DFT results

With r2SCAN+D3(BJ), we obtain for WMo3SSe7 in Pm a V/N of 20 Å^3/atom.

With PET-OMat-S (machine-learned potential), we obtain for Pb2MgSbBi in Cmc21 a V/N of 33 Å^3/atom.

Calculations on ZrTa₄ in Fmmm, orthorhombic with SevenNet-0 (machine-learned potential) (remark: doubtful: it relaxed to a cell whose proportions differ from the given one's by over 8%) yield a V/N of 19 Å^3/atom.

As measured, C18H8B2N4O4 (P-1) has a volume of 11.64 Å³/atom (173 K, diffraction). With r2SCAN+rVV10, we obtain for C₁₈H₈B₂N₄O₄ in P1̄, triclinic a V/N of 11 Å^3/atom.